DFT results

r2SCAN run on CuAl0.233Sc0.767O2 [R-3m], random alloy finished: mean atomic volume = 12.0 Å³/atom
r2SCAN run on Sc0.233Zr0.767N [Fm-3m, cubic], disordered solid solution (remark: Its Zr was calculated without spin, though such an ion may have a moment. In our three tests the state with spin was the lower, so these values may be a wrong state's) finished: mean atomic volume = 11.9 Å³/atom
r2SCAN run on Sn2Ni21P6 [Fm-3m, cubic] finished: mean atomic volume = 11.5 Å³/atom
r2SCAN run on Zr2HfN [Cmc21, orthorhombic] finished: mean atomic volume = 17.9 Å³/atom
r2SCAN run on Lu0.25Sc0.75VO4 [I41/amd, tetragonal], disordered solid solution finished: mean atomic volume = 12.0 Å³/atom
r2SCAN run on MgZn7Se8 [F-43m] finished: mean atomic volume = 23.2 Å³/atom
r2SCAN run on Ba0.476Pb0.524TiO3 [P4mm], random alloy finished: mean atomic volume = 13.0 Å³/atom
r²SCAN+rVV10 run on PdF2 [P21/c, monoclinic] finished: mean atomic volume = 13.9 Å³/atom [measured: PdF2 (P42/mnm): volume 13.64 Å³/atom (diffraction)]